{"formula": "VGaIn2O6", "sg": "P-6m2", "xc": "DFT-r2SCAN", "remark": "the magnetic order is undecided", "net moment [μB per atom]": 0.20}
{"formula": "CdAuPtY", "sg": "F-43m", "xc": "r2SCAN+rVV10", "shear modulus [GPa]": 25.6, "Young's modulus [GPa]": 71.6}
{"formula": "CdIn2SiAs4", "sg": "I-42m", "xc": "r2SCAN+rVV10", "density [g/cm³]": 5.38, "energy above competing phases [meV/atom]": 4, "cohesive energy [eV/atom]": 3.23}
{"formula": "Zr2AlNi2N5", "sg": "Pm", "xc": "DFT-r2SCAN", "remark": "the magnetic order is undecided", "largest atomic moment [μB]": 0.86, "magnetisation [T]": 0.11, "size of the spin polarisation at Fermi level [%]": 57, "lead of parallel spins over the best other order [meV per magnetic atom]": 0.0}
{"formula": "TaGd2O5", "sg": "C2/m", "xc": "DFT-r2SCAN", "energy of formation [eV per atom]": -3.46}
{"formula": "SrMo2O4", "sg": "P4/mmm", "xc": "DFT-r2SCAN", "largest atomic moment [μB]": 0.74, "magnetisation [T]": 0.00, "size of the spin polarisation at Fermi level [%]": 0.00, "lead of parallel spins over the best other order [meV per magnetic atom]": -51}
{"formula": "Ti2SiO6", "sg": "P1", "xc": "DFT-r2SCAN", "volume [Å³ per atom]": 12.4}
{"formula": "W2SrO7", "sg": "P-1", "case": "no spin", "xc": "DFT-r2SCAN", "computed band gap [eV]": 2.62}
{"formula": "ZrOSe", "sg": "P2_13", "xc": "DFT-HSE06", "computed least direct gap [eV]": 3.60, "computed band gap with spin-orbit coupling [eV]": 2.78}
{"formula": "manganese(II) antimonate", "sg": "P-31m", "xc": "DFT-r2SCAN", "largest atomic moment [μB]": 4.32, "magnetisation [T]": 0.00, "lead of parallel spins over the best other order [meV per magnetic atom]": -7, "experimental value": "saturation moment per atom = 0.5444 μB (powder, in a saturating field, 2.4 K, pulsed-field magnetisation up to 25 T); MnSb2O6 (P321): ordered moment = 4.6 μB (for Mn, at 2.6 K, by neutron diffraction, on a powder)"}
{"formula": "SrRhN4", "sg": "Fmmm", "xc": "DFT-r2SCAN", "energy of formation [eV per atom]": -0.31}
{"formula": "Zr2OSe3", "sg": "P2_1/m", "xc": "r2SCAN+rVV10", "net moment [μB per atom]": 0.00}